According to DFT-PBE, fcc Pd (spin-restricted) has a ΔE_f of 0.00 eV per atom. According to r²SCAN+rVV10, K3OsN3 [C2/m] has a ΔE_f of -0.18 eV per atom. At the DFT (r2SCAN) level, UAu2Bi7 [P4/nmm] shows a ΔE_f of -0.07 eV per atom. At the DFT (r2SCAN) level, Ta5Re3Ni4 [P4/mmm] shows a ΔE_f of -0.41 eV per atom. According to DFT (r2SCAN), Cu3Fe3Ge2S10 [P1] has a ΔE_f of -0.42 eV per atom. As measured, BaWO4 (I41/a) has a formation enthalpy of -1703 kJ/mol (298 K). At the hybrid DFT (HSE06) level, scheelite-type BaWO4 [I41/a] shows a ΔE_f of -2.69 eV per atom. At the hybrid DFT (HSE06) level, LuHfTaO6 [Pmn21] shows a ΔE_f of -3.36 eV per atom. At the DFT (r2SCAN) level, cubic CsSnI3 shows a ΔE_f of -1.05 eV per atom. At the r²SCAN+rVV10 level, Eu4Bi3 [I-43d] shows a ΔE_f of -1.14 eV per atom. According to DFT-PBE, CaMn3Fe3P4 [P-6m2] has a ΔE_f of -0.63 eV per atom. Experimentally, USi (Pnma) has a formation enthalpy of -80.3 kJ/mol (orthorhombic). According to DFT-PBE, USi [Pnma] has a ΔE_f of -0.22 eV per atom. At the rev-vdW-DF2 level, BS2ClF6 [P1] shows a ΔE_f of -1.79 eV per atom. According to DFT (LDA), tetragonal YPO4 has a ΔE_f of -3.41 eV per atom. At the DFT (r2SCAN) level, CaMgSi [Pnma] shows a ΔE_f of -0.50 eV per atom. According to DFT-PBE, Cs5GdS4 [Pmmn] has a ΔE_f of -1.34 eV per atom. According to DFT (r2SCAN), Sr2MnGe2O6N [P-421m] has a ΔE_f of -2.13 eV per atom. In the lab, TlAgTe (Pnma) shows a formation enthalpy of -63.59 kJ/mol (298 K, EMF). According to r²SCAN+rVV10, TlAgTe [P4/nmm] has a ΔE_f of -0.23 eV per atom. According to DFT-PBE, Ti9O [C2/m] has a ΔE_f of -0.54 eV per atom. According to DFT (r2SCAN), Sr2SbF [Pmmn] has a ΔE_f of -2.32 eV per atom. At the r²SCAN+D4 level, CdXe2Br2 [P-3m1] shows a ΔE_f of -0.67 eV per atom. At the DFT-PBE level, Fe2SiS4 [Fd-3m] shows a ΔE_f of -0.35 eV per atom. According to r²SCANh, LuZr2O5F [Imm2] has a ΔE_f of -3.85 eV per atom. At the DFT (r2SCAN) level, Cu2Co2SnS5 [C2] shows a ΔE_f of -0.47 eV per atom. At the DFT (r2SCAN) level, LuYH3 [Fd-3m] shows a ΔE_f of -0.67 eV per atom. According to DFT (r2SCAN), CsMg2Mn2As3 [P4mm] has a ΔE_f of -0.69 eV per atom. According to r²SCAN+U, Co2(PO4)F [P-1] has a ΔE_f of -2.06 eV per atom. When TaN (phase not stated) is measured, the formation enthalpy is -252.3 kJ/mol (298 K). At the DFT (r2SCAN) level, δ-TaN shows a ΔE_f of -0.96 eV per atom. According to DFT-PBE, MgHf5OsRh4 [R3m] has a ΔE_f of -0.68 eV per atom. According to r²SCAN+rVV10, LiAgB2O4 [P-1] has a ΔE_f of -2.07 eV per atom. According to r²SCAN+D4, As3PTeS4 [P-1] has a ΔE_f of -0.12 eV per atom. According to DFT (r2SCAN), La4Au3Zn4Si3 [Amm2] has a ΔE_f of -0.72 eV per atom. According to hybrid DFT (HSE06), RbBiF4 [P-3m1] has a ΔE_f of -2.59 eV per atom.